{"formula": "La2MnVO6", "sg": "No. 148", "xc": "DFT (PBE)", "net magnetic moment μ [μ_B/atom]": 0.60}
{"formula": "MoCo2Al", "sg": "No. 123", "xc": "DFT-LDA", "remark": "doubtful", "highest spin moment of any atom [μ_B]": 0.000}
{"formula": "Ti4Co7Ge3Si3", "sg": "No. 160", "case": "ε_biax = -3% in the (0001) plane", "xc": "DFT (r2SCAN)", "out-of-plane strain normal to (0001) [%]": 1.831}
{"formula": "SiO2", "sg": "P6222", "case": "+1% biaxial strain in the (11-20) plane", "xc": "r²SCAN+D4", "computed smallest direct gap [eV]": 6.414, "measured": "unstrained SiO2 (P42/mnm): optical gap 8.75 eV (single crystal, 290 K, optical absorption threshold)"}
{"formula": "Bi2Te2S", "sg": "No. 166", "xc": "PBE+D3(BJ)", "remark": "without LO-TO splitting", "top zone-centre optical mode [1/cm]": 192}
{"formula": "NbSi2O6", "sg": "No. 21", "xc": "DFT (PBE)", "remark": "without LO-TO splitting", "top zone-centre optical mode [1/cm]": 1093}
{"formula": "NbReS2Se2", "sg": "No. 187", "xc": "DFT-LDA", "near-Fermi-level density of states (DOS, window half-width ≈ 0.2 eV) [states/eV per atom]": 0.749, "highest spin moment of any atom [μ_B]": 0.000}
{"formula": "ZrTaTi2Si4", "sg": "No. 47", "case": "at p = 4 GPa", "xc": "DFT (PBEsol)", "near-Fermi-level density of states (DOS, window half-width ≈ 0.2 eV) [states/eV per atom]": 0.514}
{"formula": "Ti3GeO8", "sg": "No. 8", "xc": "DFT (r2SCAN)", "computed bandgap energy [eV]": 3.05}
{"formula": "La2GeCl2", "sg": "No. 166", "xc": "MACE-MPA-0+D3(BJ) (machine-learned potential)", "bulk elastic modulus [GPa]": 30}
{"formula": "HfZr3C4", "sg": "No. 221", "case": "ε_biax = +2.4% in the (110) plane", "xc": "RPBE", "near-Fermi-level density of states (DOS, window half-width ≈ 0.2 eV) [states/eV per atom]": 0.143}
{"formula": "B2 AuY", "xc": "revPBE", "near-Fermi-level density of states (DOS, window half-width ≈ 0.2 eV) [states/eV per atom]": 0.601, "mean magnitude of the group velocity on the Fermi surface [10⁵ m/s]": 6.022}
{"formula": "BaFeCoAs2", "sg": "No. 119", "case": "ε_biax = -2.4% in the (100) plane", "xc": "DFT (PBE)", "average volume per atom [Å3/atom]": 19.2}
{"formula": "TaRuCo2", "sg": "No. 123", "xc": "MACE-MPA-0 (machine-learned potential)", "average volume per atom [Å3/atom]": 13.1}
{"formula": "La2YAlO6", "sg": "No. 123", "xc": "DFT (PBEsol)", "average volume per atom [Å3/atom]": 13.2}
{"formula": "hexagonal graphite (carbon)", "case": "ε_biax = +1% in the (0001) plane", "xc": "rev-vdW-DF2", "minimum optical phonon frequency ω_min at the Γ point (imaginary modes negative) [1/cm]": 45.30}